intermetallic TiNbMo₆ (Amm2, #38), neutral Ti_Nb, 32-site supercell / r2SCAN meta-GGA / density of states within about 0.4 eV of the Fermi level: 0.666 states/eV per atom
CoPtNiSi6 (P3m1), neutral Ni vacancy, 36-atom cell, from the pure elements / HSE06 hybrid DFT (remark: doubtful: it includes the strain energy of another functional's geometry) / formation energy: 3.12 eV
intermetallic Pt₈PdAl₂ (100) (C2/m, #12), 13.3 Å thin film / optB88-vdW / work function: 4.98 eV
Sn4GeTe5 (I4) / DFT (PBEsol) (remark: doubtful: the gap is so narrow that the bands may be inverted) / hole mass (harmonic mean over directions): 0.145 m_e
cobalt selenide (Co₅Se₈) (F-43m, #216) / SevenNet-l3i5 (machine-learned potential) / longitudinal speed of sound in a polycrystal: 3.369 km/s / transverse speed of sound in a polycrystal: 1.571 km/s / elastic Debye temperature: 199.0 K
SrAgVTe3 (P21/m), (100) surface, 7.6 Å film / DFT-LDA / work function: 4.72 eV
lanthanum pyrosilicate (110) (C2/m, #12), 11.4 Å thin film / SevenNet-l3i5+D3(BJ) (machine-learned potential) / surface energy: 0.92 J/m2
InGa2P3 (C2/m), (100) surface, 6.0 Å film / MS-B86bl / electron affinity: 3.83 eV
intermetallic Fe₂Pt₂Pd₅ (C2/m, #12) / EAM (force field) / volume: 13.9 Å³/atom
CrZn6 (I4/mmm), In substituting for Zn (site 1 of 2), 1 in 24 / vdW-DF-cx / density of states within about 0.4 eV of the Fermi level: 0.412 states/eV per atom / spin polarisation near the Fermi level: -6.72 % / net spin moment of the cell: 0.398 μB / largest spin moment on one atom: 1.331 μB
Ni2PtF8 (C2/m), (100) surface, 9.2 Å film / HSE06 hybrid DFT (remark: not the ground state) / mean distance to the nearest neighbour: 1.936 Å / distance between the film's outermost nuclei: 7.832 Å / shortest distance between two atoms: 1.879 Å
intermetallic ScZrRu₂ (Fm-3m, #225), neutral Ru_Sc, 32-site supercell / DFT (PBEsol) (remark: doubtful: the average over energy may be far from the value at the Fermi level itself, and can even change the other way) / density of states within about 0.4 eV of the Fermi level: 0.504 states/eV per atom
intermetallic Au₅Zn₄Al (110) (P4/mmm, #123), 4.5 Å thin film / HSE06 hybrid DFT / work function: 4.62 eV
CaMg5Sn6, (010) film, about 14 Å thick ({110} on the underlying tetragonal axes), with Ag for the outermost Mg / HSE06 hybrid DFT / calculated band gap: 0.00 eV
intermetallic PdCuZnAl (110) (P4mm, #99), 6.4 Å thin film / TASK (remark: doubtful) / density of states within about 0.2 eV of the Fermi level: 0.351 states/eV per atom
intermetallic Nb₄V₂Mo₃ (P-3m1, #164) / HISS / calculated band gap: 0.00 eV
intermetallic Ti₂Rh (I4/mmm, #139), Sr_Rh, 1 in every 9 substituted / PET-OMat-S (machine-learned potential) / substitution energy: 5.58 eV
intermetallic Au₄Ag₃In₂ (001) (C2/m, #12), 8.4 Å thin film / DFT-LDA (remark: doubtful: it includes the strain energy of another functional's geometry) / surface energy: 1.22 J/m2
tetragonal calcium dichloride / r2SCAN meta-GGA / lattice constant a: 6.404 Å / lattice constant c: 4.166 Å
Cd7Se2Te5 (R3m), neutral H interstitial, 42-atom cell / HSE06 hybrid DFT / calculated widest gap near the Fermi level: 0.696 eV / calculated gap between filled and empty levels: 0.000 eV; vs experiment: Cd7Se2Te5 (alloy, F-43m): band gap = 1.39 eV (film, 295 K, band-edge)
potassium thorium copper sulfide (KThCuS₃) (Cmcm, #63), neutral V_S (5-fold site), pure-element reservoirs, 36-atom supercell / r2SCAN meta-GGA / formation energy: 4.37 eV
TaCa₅N₄F₂ (Amm2, #38) / DFT (PBEsol) (remark: doubtful: a missing or small moment may come from starting with too little spin, or none) / density of states within about 0.4 eV of the Fermi level: 0.204 states/eV per atom
lithium platinum bromide (Li₂PtBr₆) (P-31m, #162), freestanding sheet, 3L / DFT-LDA / electron affinity: 5.34 eV
Mn₂CaNP, (100) thin film, thickness t ≈ 7 Å (ordered-cell indices), Zn substitution at the outermost Mn sites / DFT (PBEsol) / mean distance to the nearest neighbour: 2.001 Å / height between the outermost atoms: 5.999 Å / distance from a replaced site to the nearest atom of the rest of the film: 1.837 Å